Calculated properties

1. zinc-blende SnGe: PET-MAD-S 1.6 (machine-learned potential) atomic volume 29.1 Å³ per atom
2. MgHg2ZnTe2S2 (Fmm2): DFT (LDA) atomic volume 26.9 Å³ per atom
3. Cs1 K1 Na2 Se2 (P4mm, tetragonal), on the lattice of CsKNa2S2: DD-RSH-CAM computed energy gap 4.00 eV
4. Ba1 Ge1 Mg4 Si2 (P4/mmm, tetragonal): DFT-HSE06 computed energy gap 0.00 eV
5. Cu2 Ni1 Sn4 (C2/m, monoclinic): PET-OMat-S (machine-learned potential) VRH shear modulus G 29.81 GPa, Hill Young's modulus E$_H$ 79.44 GPa, ν$_{VRH}$ 0.332, aggregate compressional wave velocity V$_P$ 3.835 km s⁻¹, transverse elastic wave velocity in the polycrystal 1.922 km s⁻¹, θ$_D$^el 238.8 K
6. Hf1 La1 Na1 O4 (P4/nmm, tetragonal): MACE-MPA-0 (machine-learned potential) formation energy -3.23 eV/atom
7. I4 K1 Rb2 Tl1 (P2/m, monoclinic): r²SCAN+SOC computed minimum direct band gap 3.513 eV
8. F6 Mo1 Sr1 (I4/m, tetragonal), +1% uniaxial strain along [110]: DFT-r2SCAN magnetization M 0.25 μB/atom
9. Au1 Fe1 Ni1 (I4mm, tetragonal): DFT-r2SCAN (remark: without LO-TO splitting) ω$_{max}$(Γ) 244 1/cm
10. Ba2SrCa3Mg6 (C2/m): DFT-PBEsol density 2.569 g/cm3, mean nearest-neighbour distance 3.496 angstrom, a 11.48 angstrom, unit-cell parameter b 8.234 angstrom, lattice parameter c 9.140 angstrom, interaxial angle β in the conventional cell 109.9 °
11. N1 O1 V1 (P2$_1$/c, monoclinic): B3PW91 computed energy gap 1.85 eV
12. Ge1 Mo3 Pt1 Si3 (P4mm, tetragonal): DFT-r2SCAN formation energy -0.08 eV/atom
13. Fe2 Ti1 Zr1 (P4/mmm, tetragonal): rSCAN (remark: doubtful) ⟨v$_F$⟩ 3.193 10⁵ m/s
14. Ba3 Ge1 O1 (Imma, orthorhombic): HSEsol+SOC computed energy gap 0.20 eV [measured: Ba3 Ge1 O1 (orthorhombic inverse perovskite, Pnma): band gap = 0.58 eV (ceramic, 300 K, diffuse reflectance)]
15. Cu1 Hf1 Ni1 (I4mm, tetragonal): DFT-PBEsol θ$_D$^el 321.9 K
16. Ga1 Mg1 Sr1 Zn2 (I4mm, tetragonal): DFT-PBEsol (remark: without LO-TO splitting) ω$_{max}$(Γ) 258 1/cm
17. Al4SeS5 (P1): DFT-HSE06 computed energy gap 3.98 eV
18. Sc2 Se2 Te1 (Immm, orthorhombic): DFT (LDA) atomic volume 24.9 Å³ per atom
19. Cl5 Fr2 Nb1 Se1 (I4mm, tetragonal): DFT-HSE06 atomic volume 35.1 Å³ per atom
20. Ti4InSiC2 (P-6m2): rSCAN N(E) within ~0.2 eV of E$_F$ 0.393 states/eV per atom
21. Ca3 Ge1 O1 (Imma, orthorhombic), +2.25% biaxial strain in the (001) plane: TASK computed energy gap 0.86 eV [measured: Ca3 Ge1 O1 (Imma): optical gap = 0.8 eV (from a Tauc plot for a direct gap, at room temperature, by diffuse reflectance, on a pressed powder)]
22. HfMoNi2Ge4 (P4mm): DFT-HSE06 atomic volume 14.9 Å³ per atom
23. orthorhombic CaGeO$_3$ perovskite: DFT-HSE06 computed energy gap 3.92 eV
24. Co1 Ni3 Pd2 (P3m1, trigonal): DFT-r2SCAN (remark: without LO-TO splitting) ω$_{max}$(Γ) 280 1/cm
25. Cr1 Mo3 V4 (Fmmm, orthorhombic): HISS atomic volume 13.6 Å³ per atom
26. In1 Lu2 Mg2 Y1 (P3m1, trigonal): DFT (LDA) atomic volume 23.9 Å³ per atom
27. La1 Nb4 Ru6 Y1 (I4/mmm, tetragonal): r²SCAN+SOC computed energy gap 0.00 eV
28. Co1 Lu2 Ni3 (R$\bar{3}$m, rhombohedral): DFT-PBEsol (remark: without LO-TO splitting) ω$_{max}$(Γ) 296 1/cm
29. RbBa2TaO5 (Immm), +0.8% biaxial strain in the (010) plane: DFT-r2SCAN (remark: without LO-TO splitting) ω$_{max}$(Γ) 677 1/cm
30. Ga1 Ge1 Zn2 Zr2 (P$\bar{6}$m2, hexagonal): DFT-PBEsol formation energy -0.52 eV/atom
31. 2H-Au: DFT-PBEsol N(E) within ~0.4 eV of E$_F$ 0.295 states/eV per atom, unscreened plasma energy averaged over polarisation directions 8.811 eV, in-plane Drude plasma frequency 8.813 eV, unscreened plasma frequency along c 8.808 eV, orientationally averaged ρλ figure of merit 8.304 10⁻¹⁶ Ω m², basal-plane ρλ 8.160 10⁻¹⁶ Ω m² [measured: Au (Fm-3m): plasma energy = 9 eV (approximate, Drude plasma energy), plasma energy = 8.7 eV]
32. NaGaSSe (I212121): DFT-HSE06 electron effective mass 0.26 m₀